Simulation summary

Q: What does HSE06@PBE give for CuAu-I AlGaAs2 (under uniaxial strain of +1.6% in the [001] direction)?
A: The computed energy band gap is 1.7 eV.

Q: What does PET-MAD-S 1.6+D3(BJ) (machine-learned potential) give for CaZn2P2 (P-3m1) (at 5 GPa)?
A: The direction-averaged lattice contribution to the thermal conductivity at room temperature is 10.34 W/m·K, the in-plane (⊥ c) lattice thermal conductivity at room temperature is 11.34 W/m·K, the lattice thermal conductivity parallel to c (300 K) is 8.351 W/m·K and the isotropic average of the lattice thermal conductivity tensor at room temperature in the absence of isotopic disorder is 10.86 W/m·K.
In experiments on CaZn2P2 (P-3m1) at ambient pressure, the thermal conductivity is 3.3 W/(m K) (295 K, experimental lattice thermal conductivity).

Task: estimate the PBEsol result for fcc Pd (under 8 GPa pressure).
Answer: V/N 14 Å³ per atom
In experiments on Pd (Fm-3m) at ambient pressure, the volume is 14.75 Å³/atom (diffraction).

Q: What does PBEsol give for Hf2Ge (#140)?
A: The lattice parameter a is 6.555 angstrom, the cell length c is 5.245 angstrom, the volumetric mass density is 12.66 g cm⁻³ and the mean nearest-neighbour (NN) spacing is 2.743 angstrom.
As measured, Hf2Ge (I4/mcm) has a = 6.574, c = 5.361 Å (CuAl2 type).